AuGaSTe (I2_12_12_1) by optB88-vdW → volume 26 A^3/atom
CsMgSb (P4/nmm) by GGA-PBEsol → volume 35 A^3/atom
InGa2AsP2 (I-4m2) by HSE → calculated energy gap 1.6 eV
F6Li2Te (P-31m) by HSE → calculated minimum direct band gap 5.600 eV
GaIn4N5 (Imm2) by PET-OMAD-S+D3(BJ) (machine-learned potential) → Debye temperature derived from elastic moduli 390.4 K
RbScZnCl6 (P312) by r²SCAN (remark: doubtful) → hole effective mass (harmonic mean over directions) 4.312 m₀
Zn3HgW2O8 (P1), -2.4% uniaxial strain along [001] by r²SCAN → frequency of the lowest Γ-point optical mode (negative values denote imaginary frequencies) 30.50 cm^-1, ε∞ (isotropic average) 6.442, zero-frequency electronic refractive index (directional average) 2.538
C4GeSi3Ta2 (I-4m2) by HSE → calculated energy gap 0.0 eV
CaO6Sc2Zr (R-3) by HSE → bulk modulus B 109 GPa
Co3GaMg2 (R-3m), -1% biaxial strain in the (0001) plane by r²SCAN → calculated energy gap 0.0 eV
La2NiSb (Amm2) by DFT-LDA → calculated energy gap 0.0 eV
AsCdLuS (R3m), on the lattice of CdInAsS by PET-MAD-S 1.6 (machine-learned potential) (remark: without LO-TO splitting) → highest phonon wavenumber at q = 0 (without LO–TO splitting) 306 cm^-1
CdNa2Te2 (P3m1) by MS2 → calculated minimum direct band gap 0.864 eV
AgAl2Au (P4mm) by HSE (remark: doubtful: the cell and its end members may not have kept one structure) → ΔH_mix relative to AuAl (P4/nmm) and AgAl (P4/nmm) 6.148 meV atom⁻¹
NbS2Se2W (P-6m2) by HSE06+D3(BJ) → bulk modulus B 69 GPa
CuSnTa (P6_3/mmc) by r²SCAN-L → enthalpy of formation 0.2 eV/atom
AgCNO (P2_1/m) by HSE06+D3 → volume 16 A^3/atom [lab value: volume 14.89 Å³/atom (diffraction)]
Ca3SSe2 (P-3m1) by MACE-MPA-0+D3(BJ) (machine-learned potential) → c44 45.18 GPa, Hill-averaged Poisson ratio 0.229, longitudinal wave velocity of the polycrystalline aggregate 5.495 km s⁻¹, transverse acoustic velocity vT in polycrystalline form 3.259 km s⁻¹, Debye temperature derived from elastic moduli 369.9 K
CrC (Fm-3m) by r²SCAN-L → volume 9 A^3/atom
GeHfMo (Pnma), +4.5% biaxial strain in the (100) plane by SevenNet-l3i5 (machine-learned potential) → frequency of the lowest Γ-point optical mode (negative values denote imaginary frequencies) 69.24 cm^-1
BaO3Pd (C2/m) by DFT-LDA → volume 14 A^3/atom
In4O9Sr3 (R32) by GGA-PBEsol → enthalpy of formation -2.1 eV/atom
Cu2InGaSe2Te2 (C2), -1.5% biaxial strain in the (001) plane by GGA-PBEsol → energy relative to the unstrained structure 3.769 meV atom⁻¹, average in-plane stress (σxx + σyy)/2 (tensile > 0) -1.599 GPa
CuIrNbRu (Pmmm) by r²SCAN → enthalpy of formation -0.3 eV/atom